Benchmark for Mn2Ga2S5 (P-3m1)

Direct gap: measured: 1.92 eV (smallest direct gap, powder, diffuse reflectance) | calculated: r2SCAN 1.00 eV; GW (G0W0@r2SCAN) 1.84 eV; HSE06 1.79 eV; PBE 0.41 eV; r2SCAN+rVV10 1.02 eV; r2SCAN+U+rVV10 1.02 eV
Highest zone-center phonon (calculated without LO-TO splitting): measured: 432 cm⁻¹ (single crystal, Raman) | calculated: r2SCAN+rVV10 447 cm⁻¹
Band gap: measured: 1.58 eV (powder, diffuse reflectance) | calculated: PBE 0.17 eV; r2SCAN+rVV10 0.80 eV; HSE06 1.53 eV; GW (G0W0@r2SCAN) 1.59 eV; r2SCAN+U+rVV10 1.02 eV; r2SCAN 0.77 eV
Density: measured: 3.73 g/cm³ (trigonal) | calculated: PBE 3.54 g/cm³; r2SCAN+U+rVV10 3.78 g/cm³; r2SCAN 3.72 g/cm³; r2SCAN+rVV10 3.83 g/cm³